Simulation summary

AgIn3Sb2Te2 [P-4m2] | PET-MAD-S 1.6 (machine-learned potential) | volume: 34.5 Å³ per atom
Cs<sub>2</sub>MgZnP<sub>2</sub> [P-4m2, No. 115] | PET-OMat-S (machine-learned potential) | lowest optical phonon at the zone centre (negative if imaginary): 53.71 cm⁻¹
Cd<sub>2</sub>HgZnTe<sub>4</sub> [Cm, No. 8] | Stillinger-Weber (force field) | shear modulus (Hill average): 18.64 GPa | Young's modulus (Hill average): 49.15 GPa | Poisson's ratio (Hill average): 0.318 | longitudinal speed of sound in a polycrystal: 3.304 km/s | transverse speed of sound in a polycrystal: 1.705 km/s | elastic Debye temperature: 178.3 K
Ag2BeGeSe4 [Ama2, no. 40] | DFT-r2SCAN | density of states within about 0.4 eV of the Fermi level: 0.374 states/eV per atom
A15 V<sub>3</sub>Au | LDA (VWN) | density of states within about 0.2 eV of the Fermi level: 1.798 states/eV per atom
USn [Pm-3m] | OFR2 | density of states within about 0.2 eV of the Fermi level: 1.948 states/eV per atom | mean Fermi velocity: 1.760 10⁵ m/s | spin polarisation near the Fermi level: 71.04 % | largest spin moment on one atom: 2.827 μB | energy relative to the P4/mmm structure: -22.03 meV/atom
Ti<sub>3</sub>S<sub>4</sub>Te<sub>2</sub> [C2/m, No. 12], lattice fixed to that of Hf<sub>3</sub>S<sub>4</sub>Te<sub>2</sub> | HSE06+D3(BJ) (remark: doubtful: the average over energy may be far from the value at the Fermi level itself, and can even change the other way) | density of states within about 0.2 eV of the Fermi level: 0.143 states/eV per atom
Nb<sub>2</sub>Al [I4/mmm, No. 139], lattice fixed to that of Nb<sub>2</sub>In | OFR2 | density of states within about 0.2 eV of the Fermi level: 1.024 states/eV per atom | mean Fermi velocity: 2.940 10⁵ m/s
ScGe<sub>3</sub>S<sub>6</sub>H<sub>3</sub> [R3m, No. 160] | WC | electron effective mass: 0.67 electron masses
Ir<sub>3</sub>Co [C2/m, No. 12], ferromagnetic alignment | vdW-DF2 | density of states within about 0.4 eV of the Fermi level: 1.365 states/eV per atom | spin polarisation near the Fermi level: -8.70 % | largest spin moment on one atom: 1.427 μB
cubic CaSiO3 perovskite [Pm-3m], at 6 GPa | DD-r²SCANH | theoretical band gap: 7.74 eV
C18H10Cl2O2S2 [P-1] | HSE06+D3 | lattice constant a: 3.954 Å | lattice constant b: 8.844 Å | lattice constant c: 11.22 Å | density: 1.676 g/cm³ | mean distance to the nearest neighbour: 1.264 Å | shortest distance from O to its first shell of neighbours: 1.224 Å; vs experimental value: a = 3.861, b = 8.825, c = 11.232 Å (single crystal, 130 K, single-crystal X-ray diffraction, on the paper's own axes)
Co2PtNi [P4/mmm] | SOGGA11 | formation energy: -0.12 eV per atom
YCuS<sub>2</sub> [C2/m, No. 12], lattice fixed to that of YCuSe<sub>2</sub> | PET-OMAD-S (machine-learned potential) | bulk modulus: 36 GPa
SrPd<sub>2</sub>In [Pmmn, No. 59] | WC | theoretical band gap: 0.00 eV
ZrWCoSi2 [I-4m2] | MACE-MPA-0 (machine-learned potential) (remark: without LO-TO splitting) | highest zone-center phonon: 505 cm⁻¹